{"compound": "rhombohedral Rb4HgP2", "space_group": "R-3m, #166", "method": "PBEsol", "K0 [GPa]": 16}
{"compound": "tetragonal NbZrSi2O8", "space_group": "I-4m2, #119", "method": "SevenNet-l3i5 (machine-learned potential)", "K0 [GPa]": 208}
{"compound": "RuTiS4", "space_group": "Cmmm", "method": "PET-OMat-S (machine-learned potential)", "K0 [GPa]": 94}
{"compound": "CuI2", "space_group": "P42/nmc", "method": "LDA", "K0 [GPa]": 23}
{"compound": "orthorhombic VWO5", "space_group": "Pmn21, #31", "method": "MACE-MPA-0 (machine-learned potential)", "K0 [GPa]": 132}
{"compound": "beta-Sn3N4", "space_group": "P63/m", "measured": "Sn3N4 (Fd-3m): bulk modulus = 158 GPa (powder, high-pressure X-ray diffraction in argon)", "method": "r2SCAN", "K0 [GPa]": 126}
{"compound": "Hf2GeSiO8", "space_group": "I-4m2", "system": "on the lattice of Hf2SnSiO8", "method": "PBEsol", "K0 [GPa]": 167}
{"compound": "tetragonal Fe2CoPt5Ni2", "space_group": "P4mm, #99", "method": "PET-OMat-S (machine-learned potential)", "K0 [GPa]": 152}
{"compound": "cubic ordered Mg2Sn0.5Si0.5O4", "space_group": "F-43m, #216", "method": "PBEsol", "K0 [GPa]": 158}
{"compound": "cubic ordered BaSe0.75S0.25", "space_group": "Pm-3m, #221", "method": "PBE", "K0 [GPa]": 37}
{"compound": "cubic CuNi3", "space_group": "Pm-3m, #221", "method": "EAM (force field)", "K0 [GPa]": 168}
{"compound": "Sr2FeVO6", "space_group": "P4/mmm", "method": "PET-OMat-S (machine-learned potential)", "K0 [GPa]": 140}
{"compound": "tetragonal CdGa2O4", "space_group": "I-4, #82", "method": "r2SCAN", "K0 [GPa]": 84}
{"compound": "rhombohedral ZrMoCN", "space_group": "R3m, #160", "method": "PET-MAD-S 1.6 (machine-learned potential)", "K0 [GPa]": 264}
{"compound": "Al4P2AsSb", "space_group": "Pmm2", "method": "GFN1-xTB (tight binding)", "K0 [GPa]": 69}
{"compound": "trigonal PbSi5C6", "space_group": "P3m1, #156", "method": "GFN1-xTB (tight binding)", "K0 [GPa]": 184}
{"compound": "trigonal ordered Cd0.5Hg0.5Se", "space_group": "P3m1, #156", "method": "PBEsol", "K0 [GPa]": 52}
{"compound": "Te2SiO6", "space_group": "P21/c", "method": "MACE-MPA-0 (machine-learned potential)", "K0 [GPa]": 39}
{"compound": "B2 NiAl", "space_group": "Pm-3m", "measured": "bulk modulus = 166 GPa", "method": "PET-OMat-S (machine-learned potential)", "K0 [GPa]": 158}
{"compound": "monoclinic ordered Sc0.4In0.4Ga0.2N", "space_group": "Cm, #8", "method": "PBEsol", "K0 [GPa]": 196}
{"compound": "tetragonal NaLaPI", "space_group": "P4/mmm, #123", "method": "PBE", "K0 [GPa]": 41}
{"compound": "orthorhombic InGa2Sb3", "space_group": "Imm2, #44", "method": "PBE", "K0 [GPa]": 42}
{"compound": "rhombohedral ordered CuS0.8Se0.2", "space_group": "R3m, #160", "method": "PET-MAD-S 1.6 (machine-learned potential)", "K0 [GPa]": 90}
{"compound": "orthorhombic Cu2CoAg", "space_group": "Pmmm, #47", "method": "MACE-MPA-0 (machine-learned potential)", "K0 [GPa]": 118}